Gallium at the magnesium position in rocksaline MgMoN2 (on 1 of 8 sublattice sites) was studied in HSE06, where its calculated max. energy gap near EF equals 0.504 eV and its calculated E_gap (HOMO-LUMO) equals 0.000 eV. Within HSE06, selenium at the oxygen position in LiNbO2 (P63/mmc) (with 6.25% selenium) is found to have a calculated max. energy gap near EF of 2.101 eV and a calculated E_gap (HOMO-LUMO) of 2.101 eV. Co2Ge3O8 (C2/m) was studied in optPBE-vdW, where its calculated max. energy gap near EF equals 0.469 eV and its calculated E_gap (HOMO-LUMO) equals 0.469 eV. Within HSE06, bismuth at the copper position in melilite-type CuO7Si2Sr2 (on 1 of 4 sublattice sites) (remark: doubtful) is found to have a calculated max. energy gap near EF of 2.324 eV. Zr3GeO8 (I-42m) was studied in HSE06, where its calculated max. energy gap near EF equals 5.735 eV and its calculated E_gap (HOMO-LUMO) equals 5.735 eV. Within LDA, tetragonal O3W (P4/ncc) is found to have a calculated max. energy gap near EF of 0.841 eV and a calculated E_gap (HOMO-LUMO) of 0.841 eV. When O3W (P21/c) is measured, the band gap is 2.6 eV (n-type). Nickel at the gallium position in corundum-type Ga2O3 (on 1 of 28 sublattice sites) was studied in DD-PBE0 (remark: doubtful: the run may have ended in a false, metastable or unconverged electronic or spin state), where its calculated max. energy gap near EF equals 3.434 eV, its calculated E_gap (HOMO-LUMO) equals 0.000 eV, its total spin moment ms of the cell equals 1 Bohr magnetons and its maximum site-projected spin moment equals 1.272 Bohr magnetons. As measured, undoped Ga2O3 (α, corundum, R-3c) has a band gap of 5.1 eV. Gallium at the sulfur position in orthorhombic InS (Pnnm) (on 1 of 16 sublattice sites) was studied in HSE06 (remark: doubtful), where its calculated max. energy gap near EF equals 0.237 eV and its calculated E_gap (HOMO-LUMO) equals 0.000 eV. Experimentally, undoped InS (β, orthorhombic, Pnnm) has a band gap of 2.07 eV (indirect). Gallium at the cadmium position in CdMg2O5Zn2 (C2) (on 1 of 4 sublattice sites) was studied in r2SCAN, where its calculated max. energy gap near EF equals 1.829 eV and its calculated E_gap (HOMO-LUMO) equals 0.000 eV. A neutral O interstitial in NaAg2BiBr6 (R3) (30-atom cell) was studied in HSE06, where its calculated max. energy gap near EF equals 3.154 eV and its calculated E_gap (HOMO-LUMO) equals 3.154 eV. Within PBEsol, indium at the zinc position (site 3 of 3) in MgSe3TeZn3 (R3m) (on 1 of 12 sublattice sites) is found to have a calculated max. energy gap near EF of 0.797 eV and a calculated E_gap (HOMO-LUMO) of 0.000 eV. Br6Li2RbSb (R-3) was studied in HSE06, where its calculated max. energy gap near EF equals 3.709 eV and its calculated E_gap (HOMO-LUMO) equals 3.709 eV. Within HSE06, tellurium at the indium position in roquesite (CuInS2) (on 1 of 8 sublattice sites) (remark: doubtful: the run may have ended in a false, metastable or unconverged electronic or spin state) is found to have a calculated max. energy gap near EF of 0.603 eV, a calculated E_gap (HOMO-LUMO) of 0.000 eV, a total spin moment ms of the cell of 0.000 Bohr magnetons and a maximum site-projected spin moment of 0.000 Bohr magnetons. When undoped CuInS2 (chalcopyrite, I-42d) is measured, the band gap is 1.55 eV (direct). Phosphorus at the nitrogen position (next to 1 Al and 3 Ga) in Al2Ga3InN6 (P31m) (on 1 of 18 sublattice sites) was studied in PBEsol, where its calculated max. energy gap near EF equals 1.560 eV and its calculated E_gap (HOMO-LUMO) equals 1.560 eV. CuO4Se (C2/c) was studied in DSH, where its calculated max. energy gap near EF equals 6.463 eV, its calculated E_gap (HOMO-LUMO) equals 6.463 eV and its maximum site-projected spin moment equals 0.883 Bohr magnetons. In the lab, CuO4Se (Pnma) shows an ordered moment of 0.9 μB (for Cu, 7.2 K). Within r2SCAN+rVV10, a neutral phosphorus-on-sulfur antisite defect in Al2Cs2P2S (C2/m) (periodic cell with 35 atoms) is found to have a calculated max. energy gap near EF of 0.868 eV and a calculated E_gap (HOMO-LUMO) of 0.868 eV. Within LDA, InGaAl4As6 (P3m1) is found to have a calculated max. energy gap near EF of 0.435 eV and a calculated E_gap (HOMO-LUMO) of 0.435 eV. Sulfur at the oxygen position (site 4 of 4) in CaO6SrTi2 (Pmc21) (on 1 of 24 sublattice sites) was studied in HSE06, where its calculated max. energy gap near EF equals 3.586 eV and its calculated E_gap (HOMO-LUMO) equals 3.586 eV. O4PtSn (I41md) was studied in HSE06, where its calculated max. energy gap near EF equals 2.675 eV and its calculated E_gap (HOMO-LUMO) equals 2.675 eV. Within MS-PBEl, Mg substituting for In (site 2 of 4) in In4Al4P3As5 (Cm) (1 in 8) is found to have a calculated max. energy gap near EF of 1.232 eV and a calculated E_gap (HOMO-LUMO) of 0.000 eV. The neutral rhenium vacancy in NiO8Re2 (P-3m1) (periodic cell with 33 atoms) was studied in HSE06, where its calculated max. energy gap near EF equals 2.733 eV, its calculated E_gap (HOMO-LUMO) equals 2.733 eV, its total spin moment ms of the cell equals 7 Bohr magnetons and its maximum site-projected spin moment equals 1.767 Bohr magnetons. Within HSE06, cobalt at the gallium position (4-fold site) in Ca2Ga2O5 (Ima2) (with 25% cobalt) (remark: doubtful) is found to have a calculated max. energy gap near EF of 3.248 eV and a calculated E_gap (HOMO-LUMO) of 3.248 eV. Iridium at the rhodium position in AsRhS (Pca21) (on 1 of 8 sublattice sites) was studied in r2SCAN, where its calculated max. energy gap near EF equals 1.409 eV and its calculated E_gap (HOMO-LUMO) equals 1.409 eV. In experiments on undoped AsRhS (phase not stated), the band gap is 1.2 eV. Within HSE06, O2PdRa (Cmcm) is found to have a calculated max. energy gap near EF of 2.350 eV and a calculated E_gap (HOMO-LUMO) of 2.350 eV. The neutral hydrogen self-interstitial in BrH4P (P4/nmm) (periodic cell with 48 atoms) was studied in LDA+SOC (remark: doubtful), where its calculated max. energy gap near EF equals 1.600 eV. cassiterite (O2Sn) was studied in optB86b-vdW, where its calculated max. energy gap near EF equals 0.817 eV and its calculated E_gap (HOMO-LUMO) equals 0.817 eV. Measurements on it find a band gap of 3.7 eV (n-type). Zinc at the cadmium position in AlCdSbTe (R3m) (on 1 of 7 sublattice sites) was studied in HISS+SOC, where its calculated max. energy gap near EF equals 1.962 eV and its calculated E_gap (HOMO-LUMO) equals 1.962 eV. A neutral O interstitial in ScIn2GaO6 (Cm) (30-atom cell) was studied in HSE06, where its calculated max. energy gap near EF equals 3.703 eV and its calculated E_gap (HOMO-LUMO) equals 3.703 eV. Within DD-r2SCANH, C substituting for N (next to 4 Sc and 2 Y) in YSc2N3 (Pmmn) (2.78% C) (remark: doubtful: the run may have ended in a false, metastable or unconverged electronic or spin state) is found to have a calculated max. energy gap near EF of 0.544 eV, a calculated E_gap (HOMO-LUMO) of 0.000 eV, a total spin moment ms of the cell of 0.500 Bohr magnetons and a maximum site-projected spin moment of 0.132 Bohr magnetons. Within PBEsol, the neutral magnesium vacancy in Ag2MgS4Si (I-42m) (periodic cell with 32 atoms) (remark: doubtful: the moment doesn't fit the electron count, so bands are partly filled on this k-mesh) is found to have a calculated max. energy gap near EF of 1.368 eV and a calculated E_gap (HOMO-LUMO) of 0.000 eV. Within HSE06, neutral interstitial fluorine in AtCoO6Pb (P312) (periodic cell with 27 atoms) (remark: doubtful: the moment doesn't fit the electron count, so bands are partly filled on this k-mesh) is found to have a calculated max. energy gap near EF of 1.272 eV, a calculated E_gap (HOMO-LUMO) of 0.000 eV, a total spin moment ms of the cell of 0.750 Bohr magnetons and a maximum site-projected spin moment of 0.057 Bohr magnetons. Within r2SCAN+D4, a neutral Al-on-Ga antisite in GaAl2N3 (P4/nmm) (48-atom cell) is found to have a calculated max. energy gap near EF of 3.071 eV and a calculated E_gap (HOMO-LUMO) of 3.071 eV. Measurements on GaAl2N3 (alloy, P63mc) find a band gap of 4.87 eV (film, optical transmittance and reflectance).